Calculated properties

DFT-LDA run on Na2Li2SeTe (space group P4mm) finished: volume = 21.0 Å³ per atom
PET-OMat-S (machine-learned potential) run on T′-phase lanthanum copper oxide finished: volume = 14.6 Å³ per atom [experiment: La2CuO4 (Cmce): volume 13.58 Å³/atom (diffraction)]